Computed values

Task: estimate the PET-OMAD-S+D3(BJ) (machine-learned potential) result for InN (remark: without LO-TO splitting).
Answer: top zone-centre optical mode 571 cm-1
Experiment gives InN (F-43m) a highest zone-centre phonon of 457 cm⁻¹ (film, Raman scattering).